Computed values

* Ba2Rh2Si3Ge3 [C2], -2.25% uniaxial strain along [001]: HSE cell volume per atom 19.8 Å3/atom
* HfZrTi2S8 [P3m1, trigonal], -3% uniaxial strain along [11-20]: r²SCAN+D3(BJ) cell volume per atom 20.4 Å3/atom
* PbSn4SeTe4 [I4mm]: LDA cell volume per atom 30.0 Å3/atom
* K2AgF3 [Immm, orthorhombic]: vdW-DF3-opt1 cell volume per atom 16.8 Å3/atom
* cubic cesium lead fluoride [Pm-3m, cubic]: r²SCAN cell volume per atom 22.6 Å3/atom [observed: volume 22.12 Å³/atom (diffraction)]
* ReNCl4 [I4]: rVV10 cell volume per atom 22.6 Å3/atom
* YCu3AgZn2 [Fmm2, orthorhombic]: PET-OMat-S (machine-learned potential) cell volume per atom 15.8 Å3/atom
* Ta5Mo3 [Pmm2]: EAM (force field) cell volume per atom 17.0 Å3/atom